{"compound": "Ni₂SiO₄ spinel", "system": "-1.5% [111] uniaxial strain", "method": "PBEsol+DMFT", "largest lasting moment of a d shell in the paramagnet [μB]": 1.878, "largest instantaneous moment of a d shell [μB]": 1.910}
{"compound": "ScN", "space_group": "P4₂/mnm, tetragonal", "method": "MACE-MPA-0 (machine-learned potential)", "volume [Å³/atom]": 14.8, "observed": "ScN (Fm-3m): volume 10.94 Å³/atom (diffraction)"}
{"compound": "InCuBe₂Te₄", "space_group": "I4̄2m, tetragonal", "method": "LDA", "volume [Å³/atom]": 24.8}
{"compound": "ordered RhI₂.₅Br₀.₅", "space_group": "Cm, monoclinic", "method": "r2SCAN", "remark": "doubtful", "hole mass (harmonic mean over directions) [m_e]": 1.598}
{"compound": "C₁₄H₁₄N₄O₄", "space_group": "P1̄, triclinic", "system": "at a pressure of 4 GPa", "method": "HSE06+D3(BJ)", "remark": "doubtful", "electron effective mass [m_e]": 1.90}
{"compound": "WNb₂O₈", "space_group": "Cm, monoclinic", "method": "PET-OMat-S (machine-learned potential)", "bulk modulus [GPa]": 141}
{"compound": "In₂CaTe₄", "space_group": "I422, tetragonal", "system": "(001)-plane biaxial strain: -4.5%, cell clamped out of plane", "method": "HSEsol", "computed band gap [eV]": 1.18}
{"compound": "AgTeS₂", "space_group": "Pmn2₁, orthorhombic", "system": "under biaxial strain of +1% in the (010) plane", "method": "LDA", "computed band gap [eV]": 0.00}
{"compound": "K2AuAgTe2", "space_group": "C2/m", "method": "PET-OMat-S (machine-learned potential)", "volume [Å³/atom]": 39.7}
{"compound": "ZrTi2N", "space_group": "Cmmm", "method": "HSE03", "computed band gap [eV]": 0.00}
{"compound": "GaLaB₂O₆", "space_group": "R3̄, rhombohedral", "system": "lattice parameters set to YGaB₂O₆ values", "method": "MS2", "computed smallest direct gap [eV]": 5.662}
{"compound": "SrFeRhAs2", "space_group": "C2", "method": "LDA", "remark": "doubtful: it includes the strain energy of another functional's geometry", "formation energy [eV/atom]": -0.76}
{"compound": "Ni3Si", "space_group": "Pm-3m", "system": "+3.6% shear strain between [110] and [001]", "method": "OFR2", "density of states within about 0.2 eV of the Fermi level [states/eV per atom]": 0.559, "mean Fermi velocity [10⁵ m/s]": 1.533, "energy relative to the unstrained cell [meV/atom]": 6.180, "shear stress [GPa]": 5.294}
{"compound": "C₁₃H₁₀N₄Se₅", "space_group": "C2, monoclinic", "method": "r2SCAN+D3(BJ)-ATM", "hole mass (harmonic mean over directions) [m_e]": 1.212}
{"compound": "Ag₇Ir", "space_group": "Fm3̄m, cubic", "system": "at a pressure of 3 GPa", "method": "r2SCAN", "computed band gap [eV]": 0.00}
{"compound": "Ni₉Co₂Fe", "space_group": "P4/mmm, tetragonal", "method": "EAM (force field)", "lowest optical phonon at the zone centre (negative if imaginary) [cm⁻¹]": 109.6}
{"compound": "Cu₄Zn₂Ir", "space_group": "R3m, rhombohedral", "method": "r2SCAN", "volume [Å³/atom]": 12.7}
{"compound": "Sn₂Zn₂AsP₂Sb", "space_group": "P1, triclinic", "method": "PET-MAD-S 1.6 (machine-learned potential)", "lowest optical phonon at the zone centre (negative if imaginary) [cm⁻¹]": 70.11}
{"compound": "Fe2YO", "space_group": "Imma", "system": "-1.5% uniaxial strain along [010]", "method": "HSE06", "magnetic moment [μB/atom]": 0.03}
{"compound": "C₇H₆N₄Te₃", "space_group": "P1̄, triclinic", "method": "rVV10", "bulk modulus [GPa]": 12}
{"compound": "MnP-type VS", "system": "under biaxial strain of -2.4% in the (010) plane", "method": "MGGAC", "computed band gap [eV]": 0.00}
{"compound": "AuPdYb₂Sb₂", "space_group": "P4̄m2, tetragonal", "method": "r2SCAN", "remark": "without LO-TO splitting", "highest zone-center phonon [cm-1]": 144}
{"compound": "AuKC₂N₂", "space_group": "R3̄m, rhombohedral", "method": "HSE06", "computed smallest direct gap [eV]": 4.856, "hole mass (harmonic mean over directions) [m_e]": 2.870}
{"compound": "Ti₂BaO₅", "space_group": "C2/m, monoclinic", "system": "at a pressure of 12 GPa", "method": "r2SCAN", "electron effective mass [m_e]": 0.89}
{"compound": "Ge₂SiN₄", "space_group": "I4̄2d, tetragonal", "method": "TASK", "computed band gap [eV]": 3.99}
{"compound": "PdCo₉Fe₂", "space_group": "P3m1, trigonal", "system": "-1% [0001] uniaxial strain", "method": "PBEsol", "volume [Å³/atom]": 10.9}
{"compound": "Mn2AlB2 MAB phase", "space_group": "Cmmm", "system": "-1.2% biaxial strain in the (001) plane", "method": "PBEsol", "density of states within about 0.2 eV of the Fermi level [states/eV per atom]": 0.550, "spin polarisation near the Fermi level [%]": 23.97, "largest spin moment on one atom [μB]": 0.340, "energy relative to the unstrained cell [meV/atom]": 4.645, "mean in-plane stress, positive in tension [GPa]": -7.088, "observed": "unstrained Mn2AlB2 (Cmmm): ordered moment 0.71 μB (for Mn, at 1.6 K, by neutron diffraction)"}
{"compound": "Pt₇Ta", "space_group": "Fm3̄m, cubic", "method": "HSE06", "density of states within about 0.2 eV of the Fermi level [states/eV per atom]": 0.726}
{"compound": "Hf4Pt3Pd", "space_group": "Pm", "method": "rMS-RPBEl", "density of states within about 0.2 eV of the Fermi level [states/eV per atom]": 0.495}
{"compound": "SnSr₂O₄", "space_group": "P4₂/ncm, tetragonal", "system": "+1% [001] uniaxial strain", "method": "HSE06", "computed smallest direct gap [eV]": 4.568, "median energy of the optical transitions [eV]": 10.88, "energy relative to the unstrained cell [meV/atom]": 0.665, "uniaxial stress, positive in tension [GPa]": 1.526, "observed": "unstrained SnSr2O4 (Cmce): optical gap 4.6 eV (roughly, at an unstated temperature, by optical absorption)"}
{"compound": "ZnMgSSe", "space_group": "R3m, rhombohedral", "method": "PBEsol", "computed band gap [eV]": 1.56}
{"compound": "Sc3Ni2Al", "space_group": "P4/mmm", "method": "HSE06", "remark": "doubtful", "elastic constant C11 [GPa]": 183.5, "elastic constant C12 [GPa]": 51.96}